Computed values

[r2SCAN] InLaGeN2O2 (P3m1), constrained to the LaYGeN2O2 lattice: mean distance to the nearest neighbour = 2.038 Å, mean distance from the In site to its 7 nearest neighbours = 2.404 Å
[rVV10] Nb2Se (P4/nmm), +2% biaxial strain in the (001) plane: volume = 20.3 Å³/atom; vs observed: unstrained Nb2Se (C2/m): volume = 18.51 Å³/atom (diffraction)
[LDA] Mo4W (C2/m): density of states within about 0.2 eV of the Fermi level = 0.623 states/eV per atom
[MS-PBEl] BaCa3O4 (Cmmm): volume = 16.2 Å³/atom
[PBEsol] Y3LuTe2SeS (Pm): energy of formation = -1.65 eV/atom
[HSE06] Ga4SnO7 (Pc) (remark: doubtful): hole mass (harmonic mean over directions) = 2.068 m_e
[HSE03] Mg4Sb2N (I4/mmm): computed band gap = 0.00 eV
[PBEsol] Al2Os3Cr (Cmmm): density of states within about 0.2 eV of the Fermi level = 0.804 states/eV per atom, spin polarisation near the Fermi level = 40.82 %, largest spin moment on one atom = 0.847 μB, magnetocrystalline anisotropy (positive for an easy axis) = 0.007 meV/atom, magnetocrystalline anisotropy per volume (positive for an easy axis) = 0.087 MJ/m³, orbital moment of the most magnetic element = 0.035 μB
[SevenNet-0 (machine-learned potential)] Cr3Nb2 (I4/mmm): lowest optical phonon at the zone centre (negative if imaginary) = 38.19 cm⁻¹
[PBEsol+D3(BJ)] Zn5PbS4Te2 (R3): computed band gap = 2.04 eV
[SCAN+rVV10] Pt2TiY (P4/mmm): energy of formation = -1.24 eV/atom
[r2SCAN-L] FePt2Ni (P4/mmm), +2.25% shear strain between [110] and [001]: net moment = 1.21 μB/atom